Calculated properties

[r²SCAN+rVV10] In2Ga3BN6 [P-6, no. 174] (remark: doubtful: it includes the strain energy of another functional's geometry): energy of mixing from InB2N3 and InGa2N3 in the P63/mcm structure = 85.39 meV/atom
[HSE] PbSi2N4 [I-42d, no. 122] (remark: doubtful): theoretical widest gap near the Fermi level = 2.018 eV
[GGA-PBEsol] CuAu-ordered InAlAs2 [P-4m2], under -2.4% of biaxial strain in the (001) plane: theoretical widest gap near the Fermi level = 0.678 eV, theoretical gap between filled and empty levels = 0.678 eV
[GGA-PBEsol] CsBe2BO3F2 [R32, no. 155], neutral native beryllium interstitial (Be_i), 36-atom cell, from the pure elements: formation energy = 3.3 eV
[r²SCAN] ordered In0.5Ga0.5N [P-4m2, no. 115]: theoretical band gap = 0.6 eV [lab value: In0.5Ga0.5N (alloy, wurtzite, P63mc): band gap 1.75 eV (film, 295 K, optical absorption)]
[GGA-PBE] thortveitite-type indium germanate: theoretical widest gap near the Fermi level = 2.130 eV, theoretical gap between filled and empty levels = 2.130 eV [lab value: band gap 4.43 eV]
[GGA-PBEsol] Pb2TiNbO6 [P4/mmm, no. 123], fluorine substituting for oxygen (F_O) (next to 1 Nb and 1 Ti), 1 in 18 (remark: doubtful): substitution energy = 0.3 eV
[revPBE] hafnium oxide [P42/nmc, no. 137], (100) surface, 3.6 Å film: ionization potential = 5.8 eV
[GGA-PBE] K3Ag6NbP2S12 [I222, no. 23]: formation energy = -0.6 eV per atom
[GGA-PBE] ordered Sn0.2Ge0.7Si0.1 [Cm, no. 8], neutral germanium vacancy defect (v_Ge) (site 6 of 7), 30-atom cell: mean outward shift of the defect site's first shell of neighbours = -0.271 Å, largest shift of a host atom = 0.313 Å
[GGA-PBE] Hf3C2N [I4/mmm, no. 139], (001) surface, 13.7 Å film (remark: doubtful: it includes the strain energy of another functional's geometry): surface energy = 1.8 J/m²
[HSE06@PBE] ordered Sn0.25Ge0.25Si0.5O2 [Cmm2, no. 35], neutral oxygen vacancy defect (v_O) (next to 1 Ge and 2 Si), 24-atom cell: theoretical widest gap near the Fermi level = 3.296 eV, theoretical gap between filled and empty levels = 3.296 eV
[GGA-PBEsol] BN [P-6m2], sheet, 1 layer: theoretical band gap = 4.6 eV [lab value: BN (P-6m2): optical gap 6.15 eV (nanostructure, 1 layer, 4 K, deep-UV reflectance contrast)]
[GGA-PBE] tantalum disulfide [R-3m, no. 166], nanosheet, 5 layers: density of states within about 0.2 eV of the Fermi level = 0.474 states/eV per atom
[r²SCAN+D3(BJ)] Sb3GaSeS3Te2 [Cm, no. 8]: volume = 27 Å³ per atom
[r²SCAN] ordered PbMo0.5W0.5O4 [I-4, no. 82]: volume = 15 Å³ per atom